Simulation summary

MoAsF (R3m), sheet, 1 layer
functional: r2SCAN meta-GGA
theoretical smallest direct gap: 1.703 eV

CsCd₄P₃ (R-3m, rhombohedral), (11-20)-oriented surface, 10.9-Å-thick slab
functional: PBE+D3(BJ)
theoretical smallest direct gap: 0.293 eV

Mo₂S₃Se (P2₁/m, monoclinic), 2D slab, thickness of 2 layers
functional: HSE06@PBE
theoretical smallest direct gap: 1.991 eV

caesium oxide (Cs₂O) (R-3m, rhombohedral), (11-20)-oriented surface, 12.8-Å-thick slab
functional: PBE0@PBE
theoretical smallest direct gap: 2.582 eV
expt.: bulk Cs2O (R-3m): smallest direct gap = 2.2 eV (powder, 4.2 K, optical absorption)

cadmium telluride (CdTe), (110)-oriented surface, 6.9-Å-thick slab
functional: HSE06@PBE
theoretical smallest direct gap: 2.223 eV
expt.: bulk CdTe (cubic, F-43m): band gap = 1.45 eV

HfZrSe4 (C2/m), sheet, 1 layer
functional: HSE06 hybrid DFT
theoretical smallest direct gap: 1.101 eV

HfSnO₄ (Cmmm, orthorhombic), (100)-oriented surface, 13.6-Å-thick slab
functional: HSE06@PBE
theoretical smallest direct gap: 3.286 eV

InGaSeTe (R3m, rhombohedral), 2D slab, thickness of 2 layers
functional: HSE06@PBE
theoretical smallest direct gap: 1.747 eV